First-principles data

GeNa<sub>8</sub>O<sub>6</sub>Sn [P1, No. 1] by PBEsol -> volume per atom 16.0 Å³ per atom
Al<sub>2</sub>As<sub>2</sub>GaP [Cm, No. 8], neutral Al vacancy defect (next to 2 As and 2 P), 36-atom supercell by PBEsol (remark: doubtful: the moment doesn't fit the electron count, so bands are partly filled on this k-mesh) -> theoretical maximum bandgap in the neighbourhood of the Fermi energy 1.165 eV, theoretical HOMO-LUMO energy gap ΔE<sub>HL</sub> 0.000 eV
HfSe<sub>3</sub>TaTe [Pm, No. 6], Y substituting for Hf (next to 6 Se), with 25% yttrium by PBE+D3(BJ) (remark: doubtful) -> average DOS within approximately ±0.4 eV of the Fermi level 0.369 states/eV per atom
NbSSe<sub>3</sub>Ta [P3m1, No. 156], Cl substituting for Se (site 2 of 6), substitution level 1/18 by MACE-MPA-0 (machine-learned potential) (remark: doubtful: it includes the strain energy of another functional's geometry) -> ΔE<sub>sub</sub> -0.69 eV
Ge4STe3 [Pm] by r2SCAN+rVV10 -> formation enthalpy -0.07 eV atom⁻¹
S<sub>4</sub>SiSn<sub>2</sub> [P2<sub>1</sub>/c, No. 14], Sb substituting for Sn (3-fold site), substitution level 1/8 by rev-vdW-DF2 -> b-axis length 8.249 Å, c-axis lattice parameter 11.22 Å, ⟨d<sub>NN</sub>⟩ (dopant site, 3-fold coordination) 2.699 Å
HfO<sub>4</sub>Zr [Pmmm, No. 47] by SevenNet-0 (machine-learned potential) -> formation enthalpy -3.45 eV atom⁻¹
orthorhombic BCr by CHGNet 0.3.0 (machine-learned potential) -> volume per atom 8.3 Å³ per atom [experiment: volume = 8.50 Å³/atom (diffraction)]
ScInN2 [R-3m] by PBE -> volume per atom 12.3 Å³ per atom
LiAu3 [Pm-3m] by MS2 (remark: doubtful) -> average DOS within approximately ±0.2 eV of the Fermi level 0.238 states/eV per atom
InLa<sub>2</sub>Ni<sub>2</sub> [P4/mbm, No. 127] by PBEsol -> volume per atom 21.5 Å³ per atom
rock-salt CdS [Fm-3m, No. 225], Al substituting for Cd, substitution level 1/16 by LDA -> lattice parameter a 5.324 Å, ⟨d<sub>NN</sub>⟩ (dopant site, 6-fold coordination) 2.475 Å, relative variation of the volume per atom -0.902 %
Bi2Sb4Se6Te3 [C2/m], sheet, 1 layer by PBE0@PBE -> theoretical minimum direct band gap 1.948 eV
AgIn [C2/m], (100) surface, 9.8 Å film by vdW-DF-C09 (remark: doubtful) -> average DOS within approximately ±0.2 eV of the Fermi level 0.330 states/eV per atom
MoReS4 [Pmma] by PBE+D3(BJ) -> lattice parameter a 12.06 Å, b-axis length 3.110 Å, c-axis lattice parameter 5.445 Å, density 6.674 g/cc, average nearest-neighbour interatomic distance 2.388 Å, average interlayer spacing 6.030 Å
zinc-blende AlP [F-43m], (110) surface, 5.8 Å film by PET-OMat-S (machine-learned potential) -> surface energy per unit area 0.93 J/m2